Q: What does PBEsol+DMFT give for NbB2 (P-3m1)?
A: The maximum PM-phase persistent d-shell moment is 0.071 μ_B and the largest instantaneous d-shell magnetic moment is 1.678 μ_B.

Q: What does SevenNet-0 (machine-learned potential) give for the (10-10) face of TiNb2C (P6_3/mmc) (8.0 Å thin film)?
A: The E_surf is 2.54 J/m^2.

Q: What does mBEEF give for the (100) face of URh2Ge2 (P4/nmm) (4.1 Å thin film) (remark: not the ground state)?
A: The total magnetic moment per atom is 0.43 Bohr magnetons per atom.

Q: What does HSE06 give for NaAuS2O8 (P21/c)?
A: The lattice parameter along the a axis is 4.732 angstrom, the unit-cell parameter b is 8.645 angstrom and the unit-cell parameter c is 9.296 angstrom.
Measurements on NaAuS2O8 (P21/c) find a = 4.691, b = 8.459 Å (single crystal, single-crystal structure determination in P21/n, on the paper's own axes).

Task: estimate the rMS-RPBEl result for the (100) face of Fe2PdNi (I4/mmm) (3.6 Å thin film).
Answer: total magnetic moment per atom 1.84 Bohr magnetons per atom

Q: What does LDA give for AgAlSe2O8 (C2/m) (remark: doubtful: it includes the strain energy of another functional's geometry)?
A: The E_f is -1.25 eV per atom.

Task: estimate the HSE12s result for Ag2HgSiS4 (Pmn2_1).
Answer: onset of the high-absorption region (α ≥ 10/μm) 3.176 eV, optical reflectance for 589 nm light 20.76 %, 589 nm refractive index 2.674, imaginary refractive index (589 nm) 0.026, 193 nm refractive index 2.536 and imaginary refractive index (193 nm) 1.384

Q: What does LDA give for the (010) face of TiSi (Cmcm) (18.6 Å thin film)?
A: The work function is 3.76 eV.

Task: estimate the PBEsol result for rhodium on the platinum site in Pt2Sn3 (P6_3/mmc) (x_Rh = 25%).
Answer: electronic density of states near the Fermi level (within about 0.4 eV) 0.329 states/eV per atom

Q: What does HSE06 give for bromine on the sulfur site in PtPS (P2_13) (on 1 of 16 sublattice sites)?
A: The electronic density of states near the Fermi level (within about 0.4 eV) is 0.351 states/eV per atom.

Task: estimate the revTPSS result for ReI3 (P2_1/m).
Answer: calculated largest gap near EF 0.904 eV and calculated electronic gap between occupied and empty levels 0.904 eV

Q: What does r²SCAN give for a neutral vacancy on the sulfur sublattice (site 3 of 5) in Mg2Zn4S5Se (Cm) (supercell size: 36 atoms, reference: pure elements)?
A: The E_form is 4.11 eV.

Q: What does PET-OMat-S (machine-learned potential) give for Ge5As (C2/m)?
A: The E_f is 0.24 eV per atom.

Task: estimate the r²SCAN+D3(BJ) result for the (100) surface of GaAlAs2 (Imm2) (9.3 Å film).
Answer: E_surf 0.61 J/m^2

Q: What does LDA give for a film, in (001) orientation, of Mn4Al3 (t_film ≈ 10 Å, surface ∥ parent {100}_cubic)?
A: The electronic density of states near the Fermi level (within about 0.2 eV) is 1.008 states/eV per atom.

Q: What does HSE06 give for VMo2 (P2_1/m)?
A: The calculated band-gap energy is 0.00 eV.

Task: estimate the PBEsol result for the (110) face of Ca2AgIn (Fm-3m) (7.9 Å thin film).
Answer: electronic density of states near the Fermi level (within about 0.2 eV) 0.799 states/eV per atom

Q: What does PBEsol give for the (001) surface of HgP2 (P43212) (19.6 Å film)?
A: The CBM depth below vacuum is 3.57 eV.

Task: estimate the mBEEF result for Co substituting for Ir (4-fold site) in Y2Ir3PdGa4 (C222) (1 in 9).
Answer: electronic density of states near the Fermi level (within about 0.4 eV) 0.523 states/eV per atom

Q: What does HSE06 give for Ag substituting for Cu in CuBC4N4 (P-43m) (1 in 4)?
A: The calculated largest gap near EF is 4.779 eV and the calculated electronic gap between occupied and empty levels is 4.779 eV.

Q: What does PBEsol give for the (100) face of Ag5F4Br (I4/m) (11.7 Å thin film)?
A: The E_surf is 0.30 J/m^2.

Task: estimate the MEAM (force field) result for the (110) surface of V2Ni3 (Cmcm) (8.3 Å film).
Answer: E_surf 2.30 J/m^2

Q: What does r²SCAN give for a neutral vacancy on the silicon sublattice (site 5 of 5) in Sn3Ge4Si5 (Pm) (24 atoms per supercell)?
A: The calculated electronic gap between occupied and empty levels is 0.000 eV.

Q: What does PBEsol give for Cu4Al2InGaO8 (C2/m)?
A: The volume is 11.1 Å³/atom.